Simulation summary

Calculations on Cu6ZnGe (P-6m2) with r2SCAN yield a bulk modulus of 148 GPa. With Boltzmann equation in r2SCAN, we obtain for ilmenite-type CuVO3 (R-3) a share of the lattice thermal conductivity that is tunnelling between modes at 300 K by the Boltzmann equation in r2SCAN of 12.71 %, a ratio of the best direction's lattice thermal conductivity to the worst's at 300 K by the Boltzmann equation in r2SCAN of 1.71, a lattice thermal conductivity in its worst direction at 300 K by the Boltzmann equation in r2SCAN of 2.76 W/(m K), a mean width of the phonons, as a share of their frequency, at 300 K by the Boltzmann equation in r2SCAN of 3.83 % and a mean lattice thermal conductivity at 300 K by the Boltzmann equation in r2SCAN of 4.07 W/(m K). As measured, Gd3GaO6 (Cmc21) has a thermal conductivity of 3.2 W/(m K) (polycrystal, 98% dense, 295 K, laser flash). Calculations on Gd3GaO6 (Cmc21) with Boltzmann equation in r2SCAN (remark: without scattering by spins) yield a ratio of the best direction's lattice thermal conductivity to the worst's at 300 K by the Boltzmann equation in r2SCAN of 1.52, a lattice thermal conductivity in its worst direction at 300 K by the Boltzmann equation in r2SCAN of 4.05 W/(m K) and a mean lattice thermal conductivity in r2SCAN at 300 K of 5.01 W/(m K). Calculations on BeTe (Fm-3m) with r2SCAN yield a volume of 19.4 Å³ per atom.